Computed values

1. tetragonal GaSeTeTl (No. 127), (100) face, 4.2 Å film: HSE06@PBE calculated minimum direct band gap 1.566 eV
2. orthorhombic C3Ta2Zr (No. 71), neutral Va_C (site 2 of 2), 30-atom cell: r²SCAN average nearest-neighbor outward relaxation at the defect site 0.081 Å, maximum host-atom displacement Δr_max 0.121 Å
3. LuNi4Sn (F-43m), neutral Lu vacancy, 24-atom cell: GGA-PBE electronic density of states near the Fermi level (within about 0.4 eV) 0.905 states/eV per atom
4. Co2CdSi (P4/mmm), (110) surface, 7.9 Å film: GGA-PBEsol calculated electronic band gap 0.0 eV
5. diamond-cubic Ge (Fd-3m): GFN1-xTB (tight binding) electronic density of states near the Fermi level (within about 0.4 eV) 0.079 states/eV per atom
6. hexagonal Al3C3In (No. 187), Pb_In, 1 in 4: PET-OMAD-S (machine-learned potential) substitution energy E_sub 0.5 eV
7. trigonal LiNiSSe (No. 156), (11-20) face, 6.9 Å film: GGA-PBEsol electronic density of states near the Fermi level (within about 0.2 eV) 0.516 states/eV per atom
8. θ-Al2Cu (No. 140), Pt_Cu, 25% Pt: SCAN electronic density of states near the Fermi level (within about 0.4 eV) 0.333 states/eV per atom
9. ordered Sn0.5Si0.5SSe, two-dimensional crystal: GGA-PBE (remark: doubtful) ionization potential (IP) 6.0 eV
10. orthorhombic aluminum orthotantalate (No. 60), (010) face, 16.9 Å film: GGA-PBEsol ⟨d_NN⟩ 1.856 Å, geometric slab thickness excluding atomic radii 15.72 Å, minimum interatomic distance 1.771 Å
11. rhombohedral CN2Ta3 (No. 155), Bi_Ta, 1 in 12: GGA-PBEsol substitution energy E_sub 6.0 eV
12. rock-salt scandium monophosphide, (110) face, 3.7 Å film: DFT-LDA (remark: doubtful: it includes the strain energy of another functional's geometry) E_surf 1.6 J m-2
13. cubic lutetium dihydride, neutral Lu_i, 24-atom cell, Lu-rich: r²SCAN E_f 7.2 eV
14. trigonal Be2NbSi2Y (No. 164): r²SCAN calculated electronic band gap 0.0 eV
15. monoclinic chromic chloride: HSE calculated electronic band gap 3.8 eV [expt.: optical gap = 3.1 eV (monoclinic layered, optical transmission)]
16. SnO2, In substituting for Sn in a sheet, 25% In: GGA-PBE total magnetic moment per cell 1 Bohr magnetons, highest spin moment of any atom 0.091 Bohr magnetons